crystal, symmetry, case, functional, remark, bulk modulus [GPa], lab value
trisodium arsenide (Na3As), "P63/mmc, #194", -, PET-OMAD-S (machine-learned potential), -, 23, bulk modulus 24.5 GPa (α)
GeNb2, "P-3m1, #164", -, PBEsol, -, 160, -
bcc elemental iron, "Im-3m, #229", -, r2SCAN, -, 179, bulk modulus 165 GPa
PtS4Sn, "P3m1, #156", -, MACE-MPA-0+D3(BJ) (machine-learned potential), -, 54, -
AsBIn2P2, "Imm2, #44", -, PBE, -, 73, -
Ba2NbO6Zr, "P4/mmm, #123", -, MACE-MPA-0 (machine-learned potential), -, 151, -
In2ScAlN4, I-42m, -, PET-MAD-S 1.6 (machine-learned potential), -, 153, -
ordered TaSi0.5Ge0.5, "Pmmm, #47", -, PET-MAD-S 1.6 (machine-learned potential), -, 175, -
cubic SrZrO3, Pm-3m, -, PBEsol, -, 165, "SrZrO3 (Pnma): bulk modulus 157 GPa (powder, quoted from McKnight et al. and Knight and Bull)"
VTi3Si4, Pm, -, PET-MAD-S 1.6 (machine-learned potential), -, 148, -
Sn2CSi5, Cm, -, PBE, -, 79, -
Sn4GeSe10, P-3m1, -, MACE-MPA-0+D3(BJ) (machine-learned potential), -, 27, -
MgPb2SeTe2, "P3m1, #156", under an applied pressure of 3 GPa, r2SCAN+D3(BJ), -, 64, -
gallium(III) arsenide (GaAs), "Pa-3, #205", constrained to the InAs lattice, PET-OMat-S+D3(BJ) (machine-learned potential), -, 20, "unstrained GaAs (cubic, F-43m): bulk modulus 75 GPa"
InN6Sc4Y, "Cm, #8", -, PET-OMAD-S+D3(BJ) (machine-learned potential), -, 194, -
MnNO2Sr, "P4/mmm, #123", -, PET-OMat-S (machine-learned potential), -, 101, -
Ag2AuIn3Sn2, Pm, -, SevenNet-l3i5 (machine-learned potential), -, 42, -
ordered AlTe0.25Se0.5S0.25, "P3m1, #156", -, SevenNet-l3i5+D3(BJ) (machine-learned potential), -, 23, -
tetragonal PbTiO3, P4mm, -, PBEsol, -, 81, "bulk modulus 88 GPa (tetragonal perovskite, single crystal, Brillouin light scattering)"
Al3AsP2, "P3m1, #156", -, r2SCAN+D3(BJ), -, 88, -
Nb2CuAl, Pmmm, -, PBEsol, -, 166, -
ordered In0.5Ga0.25Al0.25Sb, "Fmm2, #42", -, PET-OMat-S (machine-learned potential), -, 40, -
NiPd, "C2/m, #12", -, MEAM (force field), -, 188, -
NbSi2Ti, "Immm, #71", -, PET-OMat-S (machine-learned potential), -, 152, -
B1 barium sulphide, -, -, WC, -, 47, bulk modulus 55.1 GPa (diamond-anvil powder XRD)
CdZnGa4O8, F-43m, on the lattice of CdZnIn4O8, MACE-MPA-0 (machine-learned potential), -, 62, -
ordered SnGe0.5Si1.5N4, "Pm, #6", -, PET-OMat-S (machine-learned potential), -, 128, -
AlFeLa2O6, "P4/mmm, #123", -, PET-OMat-S (machine-learned potential), -, 128, -
In4PSb3, Pmm2, -, MACE-MPA-0 (machine-learned potential), -, 44, -
La2I3Br3, P-6, -, PET-MAD-S 1.6 (machine-learned potential), -, 27, -
bcc vanadium metal, -, -, PBEsol, -, 198, "bulk modulus 155.57 GPa (cubic, 298 K)"
Ir2NiPdSi4, "Pm, #6", -, SevenNet-0 (machine-learned potential), doubtful: it relaxed to a cell whose proportions differ from the given one's by over 8%, 174, -